NbF4 (I4/mmm): calculated and measured properties

Lattice constant a. Calculations give 4.069 Å with r2SCAN+rVV10 and 4.074 Å with r2SCAN+D3(BJ). Measurements give 4.081 Å (SnF4 type), 4.088 Å (single crystal, 293 K, single-crystal X-ray diffraction), 4.08 Å (tetragonal SnF4 type, X-ray diffraction) and 4.082 Å (tetragonal).

Density. Calculations give 4.271 g/cm³ with r2SCAN+D3(BJ), 4.12 g/cm³ with DFT-r2SCAN, 4.29 g/cm³ with r2SCAN+rVV10 and 4.11 g/cm³ with optB86b-vdW. Experiment gives 4.01 g/cm³ (tetragonal, 298 K) and 4.13 g/cm³ (powder, calculated from measured cell, X-ray diffraction).

Lattice constant c. Calculations give 7.793 Å with r2SCAN+rVV10 and 7.912 Å with r2SCAN+D3(BJ). In the lab it is 8.161 Å (tetragonal).